Simulation summary

Crystal & Symmetry & Case & Theory & Remark & Result & measured \\
\hline
CoNiB2 & Pmn21 & (100) surface, 4.5 Å film & GGA-PBEsol & - & density of states at the Fermi level 0.708 states/eV per atom & - \\
bcc In & - & (111)-oriented surface, 8.8 Å thick layer & GGA-PBE & doubtful & density of states at the Fermi level 0.298 states/eV per atom & - \\
CaHfSi2 & Amm2 & (010)-oriented surface, 8.0 Å thick layer & rVV10 & - & density of states at the Fermi level 0.681 states/eV per atom & - \\
RuCoGa2 & P4/mmm & (110)-oriented surface, 4.1 Å thick layer & GGA-PBEsol & - & density of states at the Fermi level 1.681 states/eV per atom & - \\
PtNiGeSi & Pmc2_1 & - & GGA-PBE & - & density of states at the Fermi level 0.268 states/eV per atom; shear modulus (Hill average) 68.70 GPa; Young's modulus (Hill average) 179.6 GPa & - \\
ordered Zr0.5Ti0.5Se2 & P2/m & free-standing 2D crystal, 2-layer slab & PBE+D3(BJ) & - & density of states at the Fermi level 0.154 states/eV per atom & - \\
SbGaSe2Te & R3m & free-standing 2D crystal, 3-layer slab & PBEsol+D3 & - & density of states at the Fermi level 0.135 states/eV per atom & - \\
YAl2Si2 & P-3m1 & (11-20) surface, 4.2 Å film & r2SCAN+SOC & doubtful & density of states at the Fermi level 0.372 states/eV per atom & - \\
Bi2O2Te & I4/mmm & - & GGA-PBE & - & density of states at the Fermi level 0.028 states/eV per atom & - \\
LiAg3 & P6_3/mmc & (10-10)-oriented surface, 9.8 Å thick layer & GGA-PBE & doubtful & density of states at the Fermi level 0.316 states/eV per atom & - \\
Cu4Al & R-3m & (10-11) surface, 9.2 Å film & revPBE & doubtful & density of states at the Fermi level 0.348 states/eV per atom & - \\
ordered Ta0.5Nb0.5Se4 & P422 & (110)-oriented surface, 8.3 Å thick layer & GGA-PBEsol & doubtful & density of states at the Fermi level 0.482 states/eV per atom & - \\
TiWO4 & P-42_1m & (100)-oriented surface, 9.6 Å thick layer & r²SCAN & - & density of states at the Fermi level 0.338 states/eV per atom & - \\
fcc Co & - & - & RPBE & - & density of states at the Fermi level 1.208 states/eV per atom; mean Fermi velocity 3.789 10⁵ m/s; spin polarisation near the Fermi level -73.50 %; largest spin moment on one atom 1.749 μB & Co (cubic close-packed (fcc), nanocrystalline, Fm-3m): ordered moment 1.8 μB (film, 21.6 nm, for Co, 300 K, SQUID magnetometry) \\
TiSnS2Se2 & P2/m & - & optB88-vdW & - & density of states at the Fermi level 0.267 states/eV per atom & - \\
SnCuO2 & P4mm & - & LDA & doubtful & density of states at the Fermi level 0.451 states/eV per atom; mean Fermi velocity 3.224 10⁵ m/s & - \\